Computed values

Calculations on ScNiP (F-43m) with DFT-LDA yield an incompressibility of 159 GPa.
With PET-MAD-S 1.6 (machine-learned potential), we obtain for hexagonal lanthanum oxide ([1$\bar{1}$00] axis strained uniaxially by -2%) a strain energy per atom of 1.422 meV/atom and a uniaxial tensile stress (negative in compression) of -1.512 GPa.
With GGA-PBE, we obtain for β-tungsten disilicide a cell volume per atom of 14 Å^3/atom. Experiment gives WSi2 (I4/mmm) a volume of 13.48 Å³/atom (diffraction).
With GGA-PBE, we obtain for rock salt iron(II) oxide (+1% equibiaxial strain in (001), other strain components zero) a total magnetic moment per atom of 2.0 μ_B/atom.
With PET-OMat-S (machine-learned potential), we obtain for Ag$_6$SiWO$_8$ (R3, #146) a shear modulus (VRH average) of 11.48 GPa, a polycrystalline Young's modulus (Hill) of 31.87 GPa, an elastic stiffness constant C$_{11}$ of 56.67 GPa, an elastic stiffness constant C$_{12}$ of 33.19 GPa, an elastic stiffness constant C$_{13}$ of 49.39 GPa and an elastic stiffness constant C$_{33}$ of 80.74 GPa.
Calculations on InGaPBi (Pmm2, #25) with GGA-PBEsol yield a near-Fermi-level density of states (DOS, window half-width ≈ 0.2 eV) of 0.156 states/eV per atom and an average Fermi velocity of 4.120 10⁵ m/s.
Calculations on TaNb$_3$C$_4$ (Cmmm, #65) with GGA-PBE yield a longest center-to-vertex distance in the C coordination polyhedron of 2.251 angstrom.
With DFT-LDA, we obtain for titanium aluminide (Pmm2, #25) (remark: doubtful: it includes the strain energy of another functional's geometry) a formation energy of -0.2 eV/atom. Measurements on TiAl (P4/mmm) find a formation enthalpy of -75 kJ/mol.
Calculations on Pt2GeSi (P21/m) with PET-OMat-S (machine-learned potential) yield a cell volume per atom of 16 Å^3/atom.
With GGA-PBEsol, we obtain for TaTiC$_2$ (P4/mmm, #123) (pressure: 5 GPa) a near-Fermi-level density of states (DOS, window half-width ≈ 0.2 eV) of 0.289 states/eV per atom and an average Fermi velocity of 7.069 10⁵ m/s.
Calculations on SnHgSeTe (Pmm2, #25) ([001] axis strained uniaxially by -3%) with PW91 yield a near-Fermi-level density of states (DOS, window half-width ≈ 0.2 eV) of 0.202 states/eV per atom and an average Fermi velocity of 6.724 10⁵ m/s.
Calculations on KNaHI (P4mm) with DFT-LDA (remark: doubtful) yield a hole effective mass m$_h$* harmonically averaged over directions of 1.940 m_0.